{"compound": "YReC", "space_group": "C2/m", "method": "r2SCAN+rVV10", "volume per atom [Å3/atom]": 15.6}
{"compound": "MgIn₂", "space_group": "P4/mmm, #123", "method": "r²SCAN", "solar absorption efficiency of a flat surface [%]": 11, "Q_LSP (−ε′/ε″) at 633 nm": 2.35, "power reflection coefficient at 633 nm [%]": 89, "T_vis (daylight, 10 nm thick film) [%]": 15}
{"compound": "ScZrF₇", "space_group": "Amm2, #38", "method": "r²SCAN", "heat of formation [eV per atom]": -4.09}
{"compound": "(NO)(PF₆) (nitrosonium hexafluorophosphate)", "space_group": "R3, #146", "method": "the Bethe-Salpeter equation for an X-ray absorption spectrum (on r2SCAN's bands)", "σ_abs at the first N K-edge XAS peak (BSE) [Mb]": 17.412}
{"compound": "Zr", "space_group": "P63/mmc", "method": "r²SCAN", "volume per atom [Å3/atom]": 23.4, "experiment": "Zr (Im-3m): volume 23.72 Å³/atom (diffraction)"}
{"compound": "MgPt₄Ga₄", "space_group": "R3̄m, #166", "method": "r²SCAN", "density [g/cm3]": 12.49, "signed distance to the hull of all other phases (positive above) [meV/atom]": 78, "E_coh per atom [eV per atom]": 4.63, "density of states at the Fermi level [per eV per atom]": 0.40}
{"compound": "Sr₂GaNbO₆", "space_group": "R3̄, #148", "method": "HSE06", "calculated Eg [eV]": 5.00, "experiment": "Sr2GaNbO6 (I4/m): band gap 3.8 eV (powder, diffuse reflectance)"}
{"compound": "Sr₆N₃HI₂", "space_group": "P3̄m1, #164", "method": "DD-r2SCANH with spin-orbit coupling", "calculated Eg [eV]": 3.45}